Calculated properties

Compound; Space group; Method; Mean atomic volume [Å³/atom]; experiment
GdPdTl; P-62m, no. 189; DFT (r2SCAN); 22.6; volume = 22.09 Å³/atom (diffraction)
TaV3CrRh; Pm, no. 6; DFT (PBEsol); 13.5; -
SnPbGeBr6; P312, no. 149; rev-vdW-DF2; 33.0; -
Ti5V3N2; I4/mmm, no. 139; hybrid DFT (HSE06); 13.3; -
TiOs2Si; Fm-3m, no. 225; MS-PBEl; 13.5; -
HfZrMoSi2; Cmmm; DFT (PBEsol); 16.5; -
Hf2Ni; I4/mcm, no. 140; DFT (r2SCAN); 17.6; volume = 17.95 Å³/atom (diffraction)
Sc2SbS; R-3m, no. 166; DFT (PBEsol); 20.4; -
Ga3Al2N3Sb2; Cm, no. 8; DFT (PBEsol); 17.3; -
Ca4Mg2Co3Rh; C2, no. 5; DFT (PBEsol); 20.2; -
ZrSnS4; C2/c, no. 15; DFT-LDA; 21.6; -
La2Cu4GeP3; P-4m2; DFT (r2SCAN); 17.0; -